First-principles data

According to PBEsol, Al1 As1 B3 Sb3 (R3m) has a cell volume per atom of 19 Å3/atom.

At the SevenNet-0+D3(BJ) (machine-learned potential) level, Al2 In1 N3 (Pm) shows a cell volume per atom of 12 Å3/atom.

At the MACE-MPA-0 (machine-learned potential) level, Be1 Mg1 O2 (Cm) shows a cell volume per atom of 10 Å3/atom.

At the PET-OMAD-S (machine-learned potential) level, ordered Sn₀.₂₅Ge₀.₇₅ (P3m1) shows a cell volume per atom of 26 Å3/atom.

At the MACE-MPA-0 (machine-learned potential) level, Co2 Ni1 Si6 (Immm) shows a cell volume per atom of 13 Å3/atom.

At the PBE level, NbPO₅ (niobium oxyphosphate) (P4/nmm) shows a cell volume per atom of 13 Å3/atom. In experiments on NbPO5 (P4/n), the volume is 11.97 Å³/atom (diffraction).

At the PBEsol level, antifluorite rubidium oxide (Fm3̄m) shows a cell volume per atom of 25 Å3/atom. Experimentally, Rb2O (Fm-3m) has a volume of 25.52 Å³/atom (diffraction).

At the PBEsol level, ordered PtGe₀.₅Si₀.₅ (Pmc2₁) shows a cell volume per atom of 16 Å3/atom.

At the SevenNet-0 (machine-learned potential) level, SnSi2O6 (C222) shows a cell volume per atom of 17 Å3/atom.

According to PBE, ordered Ta₀.₅Nb₀.₅P (Imm2) has a cell volume per atom of 16 Å3/atom.

According to LDA+U, Br1 F1 N2 Ti2 (Pmm2) has a cell volume per atom of 14 Å3/atom.

According to MACE-MPA-0 (machine-learned potential), alpha-quartz silica has a cell volume per atom of 13 Å3/atom. As measured, it has a volume of 13.03 Å³/atom (diffraction).